At the PET-OMat-S (machine-learned potential) level, HfZnCdSe4 in I-4, #82 (remark: without LO-TO splitting) shows a maximum zone-center phonon frequency (no LO-TO splitting) of 227 1/cm.
According to SevenNet-0 (machine-learned potential), ScFeNiGe2 in I-4m2 (remark: without LO-TO splitting) has a maximum zone-center phonon frequency (no LO-TO splitting) of 276 1/cm.
According to PBEsol, CuNi6Pt in P4/mmm, #123 (remark: without LO-TO splitting) has a maximum zone-center phonon frequency (no LO-TO splitting) of 285 1/cm.
According to SevenNet-l3i5 (machine-learned potential), CoAlNb in P6_3/mmc, #194 (remark: without LO-TO splitting) has a maximum zone-center phonon frequency (no LO-TO splitting) of 309 1/cm.
At the MACE-MPA-0 (machine-learned potential) level, Pt2PdFe4Mn in Pmmm, #47 (remark: without LO-TO splitting) shows a maximum zone-center phonon frequency (no LO-TO splitting) of 210 1/cm.
According to vdW-DF, CS2 in P4_2/mnm, #136 (+2.25% biaxial (001) strain at constant perpendicular cell length) (remark: without LO-TO splitting) has a maximum zone-center phonon frequency (no LO-TO splitting) of 1484 1/cm. When unstrained CS2 (Cmce) is measured, the highest zone-centre phonon is 1530 cm⁻¹ (ATR infrared).
At the PET-OMat-S (machine-learned potential) level, Zn4AuAgNi6 in I4/mmm, #139 (remark: without LO-TO splitting) shows a maximum zone-center phonon frequency (no LO-TO splitting) of 254 1/cm.
At the PET-OMat-S (machine-learned potential) level, CuCr2Zr3 in Cmmm, #65 (remark: without LO-TO splitting) shows a maximum zone-center phonon frequency (no LO-TO splitting) of 195 1/cm.